DFT results

| Formula | Space group | Case | measured | Theory | Remark | Result |
|---|---|---|---|---|---|---|
| ScBiSbInO6 | R3 | - | - | MACE-MPA-0 (machine-learned potential) | - | E_f -2.0 eV atom⁻¹ |
| Li4ZnAs2 | R-3m | - | - | PET-MAD-S 1.6 (machine-learned potential) | - | cell volume per atom 20 A^3/atom |
| LaGa2 | P6/mmm | - | volume 23.72 Å³/atom (293 K, diffraction) | vdW-DF2 | - | cell volume per atom 26 A^3/atom |
| MgO | Fm-3m | +2% uniaxial strain along [001] | unstrained MgO (periclase, Fm-3m): density 3.5 g/cm³ | r2SCAN meta-GGA | - | density 3.587 g/cm³; ⟨dNN⟩ 2.088 Å; shortest O–neighbor distance in the first coordination shell 2.088 Å; largest O–ligand distance in the first coordination shell 2.139 Å; strain averaged over the two transverse directions -0.434 % |
| Nb2Pd | I4/mcm | - | - | DFT (PBEsol) | - | minimum optical phonon frequency ω_min at the Γ point (imaginary modes negative) 83.07 cm^-1 |
| potassium fluoride | Fm-3m | +0.8% biaxial strain in the (111) plane | unstrained KF (Fm-3m): exciton binding energy 0.9 eV, refractive index 1.361 (at 589 nm, 298 K) | HSE06+BSE | - | lowest direct exciton binding energy 1.698 eV; lowest bright exciton energy 6.328 eV; refractive index at 589 nm including excitonic effects 1.479 |
| lead dioxide | C2/m | - | PbO2 (plattnerite, P42/mnm): formation enthalpy -277.4 kJ/mol (298.15 K) | HSE06 hybrid DFT | doubtful: it includes the strain energy of another functional's geometry | E_f -0.7 eV atom⁻¹ |
| MgYNO | P4/mmm | - | - | r²SCANh | - | calculated smallest valence-to-conduction band gap at the same k-point 2.221 eV |